First-principles data

Formula  Symmetry  measured  Functional  Remark  Result
antifluorite magnesium plumbide  -  a = 6.84 Å (fluorite type)  MS2  -  lattice parameter a 6.837 Å
C15 TmPt2  -  a = 7.556 Å (MgCu2 type (C15))  PBE  -  lattice parameter a 7.643 Å
Cs2CdGe3S8  #19  a = 7.419, b = 12.51, c = 17.084 Å (293 K, diffraction, on the paper's own axes)  r²SCAN0  -  lattice parameter a 7.480 Å; b-axis lattice constant 13.051 Å; lattice parameter c 17.136 Å
Ni3B  Pnma  a = 5.222, b = 6.617, c = 4.392 Å (293 K, diffraction, on the paper's own axes)  PBE0  -  lattice parameter a 5.067 Å; b-axis lattice constant 6.604 Å; lattice parameter c 4.356 Å
Cu2Sb-type dimanganese antimonide  -  a = 4.078, c = 6.557 Å (Cu2Sb type)  revPBE+D3  -  lattice parameter a 3.847 Å; lattice parameter c 6.315 Å
KSb  #14  a = 7.156, b = 6.917, c = 13.355 Å (diffraction, on the paper's own axes)  optB88-vdW  -  lattice parameter a 7.165 Å; b-axis lattice constant 6.976 Å; lattice parameter c 13.366 Å; lattice parameter β 115.10 degrees
A15 Mo3Ga  -  a = 4.943 Å (β-W type)  SCAN  -  lattice parameter a 4.929 Å
cesium triborate  #19  a = 6.213, b = 8.521, c = 9.17 Å (diffraction, on the paper's own axes)  r2SCAN  -  lattice parameter a 6.237 Å; b-axis lattice constant 8.533 Å; lattice parameter c 9.255 Å
bcc iron  -  a = 2.87 Å (298 K)  optB86b-vdW  -  lattice parameter a 2.807 Å
ScNi2  #227  a = 6.906 Å (diffraction)  PBE0  -  lattice parameter a 6.853 Å
orthorhombic I  Cmce  a = 4.78, c = 9.77 Å (on the paper's own axes)  RPBE  it relaxed far from the starting structure  lattice parameter a 10.990 Å; b-axis lattice constant 5.023 Å; lattice parameter c 9.945 Å
spinel tin nitride  #227  a = 9.014 Å (powder X-ray diffraction)  BLYP  -  lattice parameter a 9.266 Å
pyrite-type silicon diphosphide  #205  a = 5.704 Å (cubic pyrite-type, powder X-ray diffraction)  RPBE  -  lattice parameter a 5.774 Å
CrAs  Pnma  a = 5.652, b = 3.465, c = 6.209 Å (powder X-ray diffraction, on the paper's own axes)  vdW-DF-cx  -  lattice parameter a 5.481 Å; b-axis lattice constant 3.570 Å; lattice parameter c 6.039 Å
lithium hexafluorozirconate  #162  a = 4.97, c = 4.66 Å  PBE0  -  lattice parameter a 4.989 Å; lattice parameter c 4.659 Å
D022 niobium trialuminide  #139  a = 3.832, c = 8.597 Å (D0_22, polycrystal, about 0.9 at.% Ni dissolved, X-ray diffraction)  RPBE  -  lattice parameter a 3.876 Å; lattice parameter c 8.683 Å